First-principles data

HoAu3 intermetallic (Pmmn) by r2SCAN+D3 => lattice constant a 4.963 angstrom, unit cell dimension b 6.065 angstrom, c-axis lattice parameter 5.079 angstrom [measured: a = 4.966, b = 6.06, c = 5.086 Å (diffraction, on the paper's own axes)]
Hg3AsS4Br (P6_3mc) by r²SCAN => lattice constant a 7.515 angstrom, c-axis lattice parameter 9.617 angstrom [measured: a = 7.43, c = 9.364 Å (hexagonal)]
Ba3V2O8 (R-3m) by LDA => lattice constant a 5.652 angstrom, c-axis lattice parameter 20.977 angstrom [measured: a = 5.791, c = 21.321 Å (diffraction)]
Cs2HgSe2 (Pbam) by r2SCAN-L => lattice constant a 8.332 angstrom, unit cell dimension b 10.435 angstrom, c-axis lattice parameter 4.789 angstrom [measured: a = 8.185, b = 10.33, c = 4.711 Å (100 K, diffraction, on the paper's own axes)]
KBaB5O9 (P2_1/c) by BLYP => lattice constant a 6.804 angstrom, unit cell dimension b 14.853 angstrom, c-axis lattice parameter 8.784 angstrom, unit cell parameter beta 104.45 degrees
NdN (neodymium(III) nitride) (Fm-3m) by r2SCAN+rVV10 => lattice constant a 5.140 angstrom [measured: a = 5.151 Å (NaCl type)]
L12 Zr3Al by r2SCAN+D3 => lattice constant a 4.351 angstrom [measured: a = 4.372 Å (Cu3Au type)]
BaSm2ZnO5 (barium samarium zinc oxide) (Pnma) by revPBE => lattice constant a 12.738 angstrom, unit cell dimension b 5.887 angstrom, c-axis lattice parameter 7.340 angstrom [measured: a = 12.588, b = 5.812, c = 7.205 Å (diffraction, on the paper's own axes)]
GaBr3 (gallium bromide) (P2_1/c) by r2SCANh => lattice constant a 9.022 angstrom, unit cell dimension b 5.793 angstrom, c-axis lattice parameter 11.239 angstrom, unit cell parameter beta 107.94 degrees
Fe4O5 (iron oxide) (Cmcm) by r2SCAN+U => lattice constant a 2.885 angstrom, unit cell dimension b 9.946 angstrom, c-axis lattice parameter 12.593 angstrom [measured: a = 2.892, b = 9.798, c = 12.583 Å (Fe4O5-I, CaFe3O5-type orthorhombic, single crystal, 293 K, single-crystal XRD, on the paper's own axes)]
chalcostibite copper antimony disulphide by PBE => lattice constant a 6.139 angstrom, unit cell dimension b 3.833 angstrom, c-axis lattice parameter 14.500 angstrom [measured: a = 6.018, b = 3.796, c = 14.495 Å (diffraction, on the paper's own axes)]
chalcopyrite zinc silicon diphosphide by revPBE+D3 => lattice constant a 5.321 angstrom, c-axis lattice parameter 10.339 angstrom [measured: a = 5.4, c = 10.441 Å (chalcopyrite, 298 K)]
CsTmCdTe3 (cesium thulium cadmium telluride) (Cmcm) by r²SCAN => lattice constant a 4.490 angstrom, unit cell dimension b 17.118 angstrom, c-axis lattice parameter 11.778 angstrom [measured: a = 4.457, b = 16.824, c = 11.696 Å (293 K, diffraction, on the paper's own axes)]
chromium germanium carbide MAX phase by revTPSS => lattice constant a 2.919 angstrom, c-axis lattice parameter 11.897 angstrom [measured: a = 2.95, c = 12.08 Å (MAX phase)]
SrAuSi3 (strontium gold silicide) (I4mm) by vdW-DF2 => lattice constant a 4.599 angstrom, c-axis lattice parameter 10.231 angstrom [measured: a = 4.409, c = 9.947 Å]
Na2SrGeS4 (R3c) by r²SCAN => lattice constant a 23.698 angstrom, c-axis lattice parameter 6.956 angstrom [measured: a = 23.543, c = 6.946 Å (296 K, diffraction)]
LiCu3TiS4 (lithium copper titanium sulfide) (P-43m) by optB86b-vdW => lattice constant a 5.462 angstrom [measured: a = 5.506 Å (single crystal, 293 K, single-crystal X-ray diffraction)]
CeRu4Sb12 (Im-3) by rVV10 => lattice constant a 9.483 angstrom [measured: a = 9.266 Å (X-ray diffraction)]
portlandite calcium dihydroxide by LAK => lattice constant a 3.597 angstrom, c-axis lattice parameter 4.820 angstrom [measured: a = 3.58, c = 4.89 Å (portlandite)]
HoB2 (P6/mmm) by optB88-vdW => lattice constant a 3.279 angstrom, c-axis lattice parameter 3.841 angstrom [measured: a = 3.279, c = 3.811 Å (AlB2 type, high-pressure synthesis)]
Bi2CdS4 (bismuth cadmium sulfide) (C2/m) by rev-vdW-DF2 => lattice constant a 13.143 angstrom, unit cell dimension b 4.003 angstrom, c-axis lattice parameter 14.620 angstrom, unit cell parameter beta 116.50 degrees [measured: a = 13.12, b = 3.986, c = 14.623 Å (single crystal, 296.2 K, single-crystal X-ray diffraction, on the paper's own axes)]
lacunar spinel AlV4S8 (F-43m) by r²SCAN => lattice constant a 9.701 angstrom [measured: a = 9.688 Å (single crystal, single-crystal X-ray diffraction)]
NdPO4 (P21/c) by optB88-vdW => lattice constant a 6.444 angstrom, unit cell dimension b 6.999 angstrom, c-axis lattice parameter 8.179 angstrom, unit cell parameter beta 126.32 degrees [measured: b = 6.95 Å (diffraction, on the paper's own axes)]
monoclinic Cu2GeS3 (Cc) by r2SCAN0 => lattice constant a 6.426 angstrom, unit cell dimension b 11.275 angstrom, c-axis lattice parameter 6.405 angstrom, unit cell parameter beta 108.43 degrees [measured: a = 6.449, b = 11.319, c = 6.428 Å (on the paper's own axes)]
CaSi2B2O8 (Pnma) by PBE => lattice constant a 8.149 angstrom, unit cell dimension b 7.802 angstrom, c-axis lattice parameter 8.857 angstrom [measured: a = 8.038, b = 7.73, c = 8.752 Å (diffraction, on the paper's own axes)]
TiRh intermetallic (P4/mmm) by r2SCAN+rVV10 => lattice constant a 2.936 angstrom, c-axis lattice parameter 3.385 angstrom [measured: a = 2.951, c = 3.354 Å (diffraction)]
hexagonal Mn5Si3 by BLYP => lattice constant a 6.989 angstrom, c-axis lattice parameter 4.892 angstrom [measured: a = 6.898, c = 4.802 Å (hexagonal D8_8)]
Nb2CAs MAX phase (P6_3/mmc) by HSE06 => lattice constant a 3.315 angstrom, c-axis lattice parameter 11.852 angstrom [measured: a = 3.31, c = 11.9 Å (MAX phase)]
FeI2 (iron diiodide) (P-3m1) by PBE0 => lattice constant a 4.082 angstrom, c-axis lattice parameter 7.555 angstrom [measured: a = 4.048, c = 6.764 Å (CdI2 type)]
LiLuF4 (lutetium lithium fluoride) (I4_1/a) by rVV10 => lattice constant a 5.155 angstrom, c-axis lattice parameter 10.658 angstrom [measured: a = 5.13, c = 10.55 Å]
DyNiSb (F-43m) by r2SCAN+rVV10 => lattice constant a 6.282 angstrom [measured: a = 6.308 Å (diffraction)]
NaBO2 (sodium metaborate) (R-3c) by PBEsol => lattice constant a 11.904 angstrom, c-axis lattice parameter 6.396 angstrom [measured: a = 11.93, c = 6.46 Å]